Simulation summary

PtPd$_2$ (001) surface (space group I4/mmm), 17.8 Å thick by r²SCAN → surface energy γ 1.75 J/m^2
wurtzite aluminum monophosphide (10$\bar{1}$0) surface (space group P6$_3$mc), 13.4 Å thick by HSE06@PBE → calculated lowest direct band-gap energy E$_{dir}$ 2.699 eV [measured: bulk AlP (F-43m): smallest direct gap 3.62 eV (experimental value from Madelung's handbook)]
silver sulfobromide (space group R3), tellurium substituting for sulfur, 1 of 7 replaced by r²SCAN → substitution energy 0.13 eV
cadmium monoxide (space group Fm$\bar{3}$m) by r2SCAN+D4 (remark: doubtful) → average DOS within approximately ±0.4 eV of the Fermi level 0.024 states/eV per atom
3C-carborundum (space group F$\bar{4}$3m), gallium substituting for silicon, 1 of 16 replaced by WC (remark: doubtful: it includes the strain energy of another functional's geometry) → substitution energy 2.68 eV
boron nitride (space group P$\bar{6}$m2), 2D slab, thickness of 2 layers by HSE06 (remark: doubtful) → electron affinity (EA) 0.91 eV [measured: BN (cubic, F-43m): electron affinity -0.3 eV]
ZnN$_2$H$_4$Se (space group P2$_1$), neutral nitrogen-on-selenium antisite defect, 32-atom supercell, elemental reference states by PBE+D3 (remark: doubtful: it includes the strain energy of another functional's geometry) → ΔE$_f$ 3.51 eV
Ga3AlP3As (space group Cm), (010) surface, 3.9 Å film by PBE → average nearest-neighbor distance 2.325 Å, z$_{max}$ − z$_{min}$ of the slab's atomic positions 2.753 Å, smallest interatomic separation 2.303 Å
NBT (space group R3) by PBEsol → ε$_s$ 71.7 [measured: Bi0.5Na0.5TiO3 (alloy, perovskite, rhombohedral, R3c): static permittivity 705 (ceramic, 298 K, at 100 kHz, 95% dense, LCR meter)]
europium digermanide (space group P6/mmm) by PBE → mean atomic volume 23.6 A^3/atom
Li$_3$PS$_2$Se$_2$ (space group P$\bar{4}$2$_1$m) by LDA → calculated electronic band gap 2.01 eV
MgZn2O3 (space group P21) by PBE → lattice parameter a 3.296 Å, b-axis length 5.266 Å, cell length c 8.677 Å